Calculated properties

Task: estimate the DFT-LDA result for the (111) cubic Mn-Ir compound MnIr₃ surface [Pm3̄m] (8.7 Å slab).
Answer: work function φ 5.61 eV

Task: estimate the DFT-LDA result for the (110) tetragonal Mg-In-Al compound Mg₅In₄Al surface [P4/mmm] (9.0 Å slab).
Answer: work function φ 4.14 eV

Q: What does HSE06 hybrid DFT give for a freestanding sheet of Ti₂ZrMoSe₈ (titanium zirconium molybdenum selenide)?
A: The work function φ is 5.70 eV.

Q: What does DFT (PBEsol) give for a (112̄0)-oriented surface of hexagonal Mg₄Pt₂GaSi (magnesium platinum gallium silicide) [P6̄m2] (6.5 Å slab)?
A: The work function φ is 4.11 eV.

Task: estimate the DFT (PBEsol) result for the (112̄0) hexagonal GeIr₂Mg₄Si surface [P6̄m2] (4.2 Å slab).
Answer: work function φ 3.92 eV

Q: What does DFT (PBEsol) give for a (001)-oriented surface of monoclinic V₈AlGe₂ (vanadium aluminum germanide) [C2/m] (11.2 Å slab)?
A: The work function φ is 3.77 eV.

Task: estimate the DFT (PBEsol) result for the (101) tetragonal Hf-Fe-Pt compound Hf₄FePt surface [P4/mcc] (8.3 Å slab).
Answer: work function φ 3.91 eV

Q: What does vdW-DF-C09 give for a (101̄0) thin film of Y-Ag-Sn compound YAgSn (ca. 8 Å thick)?
A: The work function φ is 4.39 eV.

Q: What does HISS give for a sheet of TaWSe4 [Pmma] (1 layer)?
A: The work function φ is 5.61 eV.

Q: What does r2SCAN+D3(BJ)-ATM give for the (112̄0) hexagonal AsC₂Hf₄Sb surface [P6̄m2] (6.7 Å slab)?
A: The work function φ is 3.83 eV.

Task: estimate the HSEsol result for the (112̄0) trigonal GeNi₃PdSi surface [P3m1] (5.9 Å slab).
Answer: work function φ 4.87 eV

When InSe (R3m) is measured, the work function is 4.5 eV ((001) face, XPS secondary-electron cutoff).
Q: What does vdW-DF-cx give for the (001) rock salt indium monoselenide surface [Fm3̄m] (11.6 Å slab) (remark: doubtful)?
A: The work function φ is 4.39 eV.

Task: estimate the DFT (PBEsol) result for a (001)-oriented surface of orthorhombic HfCoSi₂ (hafnium cobalt silicide) [Cmcm] (3.9 Å slab).
Answer: work function φ 4.65 eV

Task: estimate the DFT-LDA result for a (100) thin film of Y-Au compound YAu (t ≈ 11 Å, outermost Au atoms replaced with Co).
Answer: work function φ 2.57 eV

Q: What does r2SCAN+D3(BJ) give for a sheet of TaMo4S10 [Cm] (1 layer)?
A: The work function φ is 5.98 eV.

Task: estimate the HSE12s result for the (10-11) surface of Ni2AuIn4 [R-3m] (3.6 Å film).
Answer: work function φ 3.97 eV